Formula  Symmetry  System  Method  Remark  net spin moment [μ_B/atom]  measured
BaMoF6  R-3  -  HSE06  -  0.25  -
Co3Pd  Pmmn  -  PBEsol  -  1.38  -
Sr3NbFe2O9  P-3m1  -  OFR2  -  0.47  -
URh2Pb2  I4/mmm  -  PBEsol+SOC  -  0.00  -
TaOsAgO6  P312  -2% biaxial strain in the (0001) plane  LDA  -  0.14  -
Fe5Pt6Co  Cmmm  -  PBEsol  -  1.57  -
FePdCu2  I-4m2  -  r2SCAN  -  0.92  -
Mn2Co3Zn  P-3m1  -  HLE17  -  1.89  -
stannite CuMn2InSe4  -  +0.5% uniaxial strain along [110]  PBEsol  -  0.00  -
Y2TiCoSi2  P-4m2  -  r2SCAN  doubtful  0.26  -
MoAu5  P-62m  -  HSE06  doubtful: the run may have ended in a false, metastable or unconverged electronic or spin state  0.19  -
CsCrTe2  R3m  at 0.5 GPa  MN15  -  0.75  -
Ni2Fe  P2/m  +5.4% shear strain between [010] and [001]  PBEsol  -  1.28  unstrained Ni2Fe (alloy, Fm-3m): saturation moment per atom 1.444 μB (2 K, SQUID)
bixbyite-type Fe2O3  -  -  OFR2  -  1.59  Fe2O3 (γ, defect spinel, Fd-3m): saturation moment per atom 0.5 μB
Nb3CuFe2  P4/mmm  -  PBEsol  doubtful: it relaxed to a cell whose proportions differ from the given one's by over 8%  0.26  -
FeCo3Al2  P4/mmm  -0.5% uniaxial strain along [001]  PBEsol+SOC  -  0.85  -
CrGaSe3  P21/m  spins alternating (010) planes  rev-vdW-DF2  -  0.00  -
Li14MnCuO9  P3  +1% biaxial strain in the (0001) plane  r2SCAN  doubtful: the run may have ended in a false, metastable or unconverged electronic or spin state  0.20  -
Rb2NaFeBr6  Fm-3m  -  vdW-DF2  not the ground state  0.50  -
PdPt2Ni8  C2/m  -  HSE06  -  0.75  -
Fe6BSi2  P-62m  -  MS-PBEl  -  1.41  -
MnNi2Al  Cmmm  on the lattice of MnPt2Al  PBEsol  -  1.11  -
AuBiCo6In4  P3m1  -  r2SCAN  -  0.77  -
Pt5FeZn4  P4/mmm  -  PBEsol  -  0.35  -
MnCo2Ga3  P4/mmm  at 8 GPa  PBEsol  -  0.38  -
LuNi5  P6/mmm  +3% uniaxial strain along [0001]  r2SCAN  -  0.31  -
Mn5Ta  P-62m  -  r²SCAN+rVV10  -  2.90  -
LaCo  P63/mmc  +1% biaxial strain in the (0001) plane  PBEsol+SOC  doubtful  0.26  -
NiCo6Ag  P4/mmm  at 3 GPa  HSE06  doubtful: the cell isn't fully relaxed  1.58  -
MgNi2O4  I41/a  spins ferromagnetic  PBEsol  -  0.29  -
Fe2Li6CuAg  Cm  -  v2-sregTM  -  0.51  -
Ti3GeO  Pm-3m  -  LDA  -  0.00  -